{"formula": "Ac4Cu3IrO12", "sg": "C2/m", "xc": "r2SCAN", "computed minimum direct band gap [eV]": 0.15}
{"formula": "Sr2ZrTiO6", "sg": "I4/m", "xc": "HSE06", "computed minimum direct band gap [eV]": 4.23}
{"formula": "Ti3Pt3Sn2Ge", "sg": "P3m1", "xc": "r2SCAN", "computed minimum direct band gap [eV]": 1.45}
{"formula": "MgHfO3", "sg": "R3c", "xc": "HSE06", "computed minimum direct band gap [eV]": 6.94, "ρ [g/cc]": 7.33, "energy above the lowest-energy combination of other phases [meV/atom]": 29}
{"formula": "RbBaLuF6", "sg": "P-6", "xc": "PBEsol", "computed minimum direct band gap [eV]": 6.66}
{"formula": "Li4NiWO6", "sg": "C2", "xc": "PBE", "computed minimum direct band gap [eV]": 1.68}
{"formula": "rhombohedral LaGaO3", "sg": "R-3c", "lab value": "LaGaO3 (orthorhombic perovskite, Pnma): band gap = 4.4 eV; LaGaO3 (perovskite, Pnma): density = 7.208 g/cm³ (from unit-cell volume)", "xc": "HSE06", "computed minimum direct band gap [eV]": 5.62, "ρ [g/cc]": 7.25, "energy above the lowest-energy combination of other phases [meV/atom]": 17}
{"formula": "CsCaBi", "sg": "P63/mmc", "xc": "HSEsol", "computed minimum direct band gap [eV]": 0.58, "ρ [g/cc]": 4.56, "energy above the lowest-energy combination of other phases [meV/atom]": 227}
{"formula": "Na2CdO2", "sg": "Cc", "xc": "HSE06", "computed minimum direct band gap [eV]": 1.93, "ρ [g/cc]": 4.25}
{"formula": "LiIrTe2", "sg": "R-3m", "xc": "HSE06", "computed minimum direct band gap [eV]": 1.61}
{"formula": "Rb2(OH)Cl", "sg": "P21/m", "xc": "HSE06", "computed minimum direct band gap [eV]": 5.34}
{"formula": "SnTaO2F3", "sg": "Cc", "case": "spin-paired calculation", "xc": "r2SCAN+rVV10", "computed minimum direct band gap [eV]": 3.89}
{"formula": "CrVO3(PO4)", "sg": "P1", "xc": "r2SCAN+U", "computed minimum direct band gap [eV]": 0.23}
{"formula": "CsCuZrS3", "sg": "Cmcm", "lab value": "band gap = 1.42 eV (diffuse reflectance)", "xc": "HSE06", "computed minimum direct band gap [eV]": 1.50}
{"formula": "Cs2PbSn", "sg": "Cc", "xc": "HSE06", "computed minimum direct band gap [eV]": 1.46}
{"formula": "LaCuO2", "sg": "P4/nmm", "xc": "HSE06", "computed minimum direct band gap [eV]": 2.04}
{"formula": "TiMoCl6", "sg": "P312", "xc": "r2SCAN+U+rVV10", "computed minimum direct band gap [eV]": 1.73}
{"formula": "SbAs3Se6", "sg": "P21", "xc": "HSE06", "computed minimum direct band gap [eV]": 1.41}
{"formula": "La3Cu3Bi4", "sg": "I-43d", "xc": "HSE06", "computed minimum direct band gap [eV]": 0.62, "ρ [g/cc]": 9.41, "energy above the lowest-energy combination of other phases [meV/atom]": -32}
{"formula": "NbSeCl", "sg": "P63mc", "xc": "HSE06", "computed minimum direct band gap [eV]": 1.95}
{"formula": "AlF3", "sg": "Cmmm", "lab value": "AlF3 (R-3c): band gap = 11.0 eV (approximate value); AlF3 (trigonal, R-3c): density = 3.1 g/cm³", "xc": "HSE06", "computed minimum direct band gap [eV]": 10.31, "ρ [g/cc]": 2.79, "energy above the lowest-energy combination of other phases [meV/atom]": 37}
{"formula": "CrWF6", "sg": "R3", "xc": "r2SCAN+U", "computed minimum direct band gap [eV]": 2.72}
{"formula": "zinc-blende CdS", "sg": "F-43m", "lab value": "band gap = 2.5 eV (cubic, direct), density = 4.82 g/cm³ (cubic)", "xc": "r2SCANh", "computed minimum direct band gap [eV]": 2.13, "ρ [g/cc]": 4.74, "energy above the lowest-energy combination of other phases [meV/atom]": -431}
{"formula": "CoBr2", "sg": "P-3m1", "lab value": "CoBr2 (P-3m1): band gap = 3.0 eV (film, 1 layer, scanning tunnelling spectroscopy)", "xc": "r2SCAN+rVV10", "computed minimum direct band gap [eV]": 1.55}
{"formula": "V4O7(OH)", "sg": "Pm", "xc": "HSE06", "computed minimum direct band gap [eV]": 1.07}
{"formula": "Cs3As2Cl9", "sg": "R3m", "xc": "HSE06", "computed minimum direct band gap [eV]": 4.09}
{"formula": "MgTiN2", "sg": "R-3m", "xc": "HSE06", "computed minimum direct band gap [eV]": 2.56}
{"formula": "Cs2HfTe6", "sg": "R32", "xc": "HSE06", "computed minimum direct band gap [eV]": 1.67}
{"formula": "Cs2ThCl6", "sg": "Fm-3m", "xc": "r2SCAN+rVV10", "computed minimum direct band gap [eV]": 5.32}
{"formula": "ZnBe3ReN5", "sg": "P21", "xc": "r2SCAN+rVV10", "computed minimum direct band gap [eV]": 2.07}
{"formula": "thiogallate-type CdAl2S4", "lab value": "band gap = 4.2 eV (tetragonal, approximate)", "xc": "r2SCAN+rVV10", "computed minimum direct band gap [eV]": 3.48}
{"formula": "Cs5InTe4", "sg": "I-4", "xc": "HSE06", "computed minimum direct band gap [eV]": 2.29}